formula, space group, case, measured, functional, volume [A^3/atom]
tetragonal TaGaBa2O6, #123, -, -, DFT (PBE), 13.6
trigonal PdCo3, #164, -, -, DFT (PBEsol), 11.6
rhombohedral B5N4P, #160, -1.5% biaxial strain in the (0001) plane, -, PET-MAD-S 1.6 (machine-learned potential), 6.7
TiPtSi, Pnma, -4.5% biaxial strain in the (001) plane, -, DFT (PBEsol), 13.8
rhombohedral AlBiO3, #161, -, -, DFT (PBEsol), 11.1
Ba2TiMoO6, P4/mmm, -2.4% uniaxial strain along [110], -, DFT (PBEsol), 12.7
hcp Rh, P63/mmc, -, Rh (Fm-3m): volume = 13.75 Å³/atom (diffraction), DFT-LDA, 13.3
In2PAs, R3m, +1.2% biaxial strain in the (0001) plane, -, DFT (PBE), 28.5
tetragonal Zr2SrBaO6, #123, -0.75% biaxial strain in the (001) plane, -, rigid-ion Morse (force field), 14.4
orthorhombic WVSi2, #47, -, -, SCAN, 13.4
tetragonal Ru6NbTa, #123, -1.5% biaxial strain in the (100) plane, -, PET-OMat-S (machine-learned potential), 14.6
orthorhombic NbRuO4, #65, -, -, WC, 11.1
hexagonal tungsten mononitride (WN), #194, -, WN (P-6m2): volume = 10.23 Å³/atom (diffraction), r2SCAN meta-GGA, 10.1
rhombohedral Ag3Co2, #166, -, -, EAM (force field), 14.8
tetragonal AuHf2, #139, -, volume = 20.19 Å³/atom (diffraction), DFT (PBEsol), 19.8
hexagonal palladium silicide (Pd2Si), #194, at 16 GPa, Pd2Si (P-62m) at ambient pressure: volume = 13.94 Å³/atom (diffraction), PET-OMAD-S (machine-learned potential), 12.9
trigonal ZnCdSSe, #156, -2.4% biaxial strain in the (0001) plane, -, PBE+D3(BJ), 23.0
orthorhombic Ti2ZrHfSe8, #21, -, -, GFN1-xTB (tight binding), 24.0
hexagonal molybdenum diboride (MoB2), #194, -, MoB2 (P6/mmm): volume = 8.14 Å³/atom (diffraction), r2SCAN meta-GGA, 9.1
TaWN2, P3m1, -1.6% biaxial strain in the (0001) plane, -, DFT (PBEsol), 12.0
monoclinic VNbHfSi6, #3, -, -, rev-vdW-DF2, 14.6
CuPt-type AlInP2, -, -2.4% biaxial strain in the (0001) plane, -, GFN1-xTB (tight binding), 23.0
V6CN5, P2/m, +2% biaxial strain in the (001) plane, -, DFT (PBEsol), 8.7
Cs2Fe4Zn2O7, P42/mnm, -, -, PBE+U, 15.0
KBiHf2O6, Amm2, -, -, PW91, 14.4
monoclinic Ge2SeTe, #8, -0.75% uniaxial strain along [010], -, DFT (PBEsol), 23.9
tetragonal Pd2SnLa, #123, -, -, PET-MAD-S 1.6 (machine-learned potential), 21.4
orthorhombic AlFeZr2, #57, -, -, DFT (PBE), 18.1
rhombohedral ZrMg2GeO6, #146, -, -, DFT-LDA, 10.3
orthorhombic Co5Fe3, #25, +1.6% biaxial strain in the (010) plane, -, MEAM (force field), 11.7
stannite-type CZTSe, -, +4.5% biaxial strain in the (001) plane, unstrained Cu2ZnSnSe4 (I-42m): volume = 22.93 Å³/atom (diffraction), MACE-MPA-0 (machine-learned potential), 24.6
tetragonal Hf2CaBaO6, #123, -, -, DFT (PBEsol), 13.9